DFT results

Calculations on C10H20N6NiO8S2 (space group #2) with hybrid DFT (HSE06) yield a calculated bandgap of 3.73 eV.
With DFT (r2SCAN), we obtain for Ti3TaNi2 (space group #123) a calculated bandgap of 0.00 eV.
With hybrid DFT (HSE06), we obtain for K2AgMgBr5 (space group #36) a calculated bandgap of 4.14 eV.
With DFT (r2SCAN), we obtain for NbVMn2 (space group #123) a calculated bandgap of 0.00 eV.
Calculations on BaNiGe (space group #198) with hybrid DFT (HSE06) yield a calculated bandgap of 0.00 eV.
Calculations on C18H26N4NiO4 (space group #2) with hybrid DFT (HSE06) yield a calculated bandgap of 4.47 eV.
With DFT (r2SCAN), we obtain for MnZn2 (space group #191) a calculated bandgap of 0.00 eV.
Calculations on Sr2Bi2O2Se3 (space group #12) with hybrid DFT (HSE06) yield a calculated bandgap of 1.69 eV.
Calculations on K3AgSn3Se8 (space group #125) with r2SCAN+rVV10 yield a calculated bandgap of 1.46 eV. When it is measured, the band gap is 1.8 eV.
Calculations on Cs3HgCl5 (space group #62) with hybrid DFT (HSE06) yield a calculated bandgap of 4.25 eV.
With hybrid DFT (HSE06), we obtain for NaP4N7 (space group #15) a calculated bandgap of 5.75 eV.
Calculations on Mg4ZrN4 (space group #2) with hybrid DFT (HSE06) yield a calculated bandgap of 2.41 eV.